Computed values

Q: What does DFT (PBEsol) give for TaLi5O5 (space group #12) (uniaxial [100] strain of +1.6%) (remark: doubtful)?
A: The mean electron effective mass is 0.96 electron masses.

Task: estimate the r2SCAN meta-GGA result for Cu4NbTi (space group #38) (+0.5% biaxial strain parallel to (001)).
Answer: density of states within about 0.2 eV of the Fermi level 0.534 states/eV per atom, energy relative to the unstrained cell 0.261 meV/atom and mean in-plane stress, positive in tension 0.936 GPa

Q: What does r²SCAN+SOC give for RhRu5 (space group #25) (+2% biaxial strain parallel to (001))?
A: The density of states within about 0.4 eV of the Fermi level is 0.941 states/eV per atom.

Q: What does DFT (PBE) give for Ta2MoWS8 (space group #156)?
A: The density of states within about 0.4 eV of the Fermi level is 0.315 states/eV per atom.

Task: estimate the revPBE result for VTaSi2 (space group Pmmm).
Answer: density of states within about 0.2 eV of the Fermi level 0.568 states/eV per atom

Task: estimate the DFT (PBE) result for AlN.
Answer: energy relative to the P63/mmc structure -115.3 meV/atom

Task: estimate the LAK result for Al2LaYO6 (space group #14) (cell parameters taken from YLuAl2O6).
Answer: calculated band gap 4.41 eV

Q: What does DFT (PBE) give for Zn4S2SeTe (space group #156) (P3m1 configuration, 10% heteroatomic pairs)?
A: The density is 4.747 g/cm³, the mean distance to the nearest neighbour is 2.424 Å, the lattice constant a is 4.031 Å and the lattice constant c is 26.46 Å.

Task: estimate the CHGNet 0.3.0 (machine-learned potential) result for ordered Ge0.25Si0.75 (space group #156) (-2.4% biaxial strain parallel to (0001)).
Answer: volume 20.6 Å³ per atom

Task: estimate the DFT (PBEsol) result for a sheet of W2HfS3Se3 (remark: doubtful).
Answer: ionization potential 5.66 eV

Task: estimate the HSE06 hybrid DFT result for TiBaO3 (space group #38) (+0.5% biaxial strain parallel to (001)).
Answer: calculated band gap 3.87 eV
As measured, unstrained TiBaO3 (tetragonal, P4mm) has a band gap of 3.2 eV.

Q: What does HSE06@PBE give for ZnMgNBr (space group #160) (under 1 GPa)?
A: The calculated smallest direct gap is 2.573 eV.

Task: estimate the PBEsol+D3(BJ) result for CuLiCl2 (space group #123).
Answer: calculated smallest direct gap 1.938 eV

Q: What does MACE-MPA-0 (machine-learned potential) give for MnCoIn (space group F-43m)?
A: The volume is 18.8 Å³ per atom.

Q: What does GFN1-xTB (tight binding) give for a sheet of Mo2SSe3 (+3% uniaxial strain along a shortest lattice vector)?
A: The energy relative to the unstrained cell is 6.275 meV/atom and the uniaxial stress, positive in tension is 2.009 N/m.

Task: estimate the DFT (PBEsol) result for ordered PdGe0.5Si0.5 (space group #31) (-3% biaxial strain parallel to (010)).
Answer: longest distance from Si to its first shell of neighbours 2.891 Å and strain normal to the (010) plane 3.692 %

Task: estimate the SevenNet-0 (machine-learned potential) result for PdNa2C2 (space group #164) (under 2.5 GPa).
Answer: volume 17.1 Å³ per atom

Task: estimate the PET-OMat-S (machine-learned potential) result for Ni9Pt2Pd (space group #123).
Answer: formation energy -0.04 eV per atom

Q: What does r²SCAN+rVV10 give for rhombohedral CrCl3?
A: The largest spin moment on one atom is 2.700 μB.
As measured, it has an ordered moment of 2.86 μB (single crystal, for Cr, 5.5 K, single-crystal neutron diffraction).

Q: What does r2SCAN meta-GGA give for ScAs (space group #225) (cell parameters taken from ScP)?
A: The Poisson's ratio (Hill average) is 0.260, the longitudinal speed of sound in a polycrystal is 6.508 km/s, the transverse speed of sound in a polycrystal is 3.706 km/s and the elastic Debye temperature is 461.2 K.

Task: estimate the r2SCAN meta-GGA result for a sheet of WS2 (biaxially strained in plane by +1.6%).
Answer: mean distance to the nearest neighbour 2.422 Å, height between the outermost atoms 3.086 Å, shortest distance from W to its first shell of neighbours 2.422 Å and longest distance from W to its first shell of neighbours 2.422 Å

Q: What does MACE-MPA-0 (machine-learned potential) give for ordered Sn0.5Ge0.5 (space group #186)?
A: The volume is 28.6 Å³ per atom.

Task: estimate the HSE06 hybrid DFT result for a sheet of ordered Zr0.25Ti0.75S2.
Answer: calculated band gap 0.95 eV

Q: What does PET-OMat-S (machine-learned potential) give for Ni6FePt (space group #225) (-1.5% biaxial strain parallel to (001))?
A: The volume is 11.4 Å³ per atom.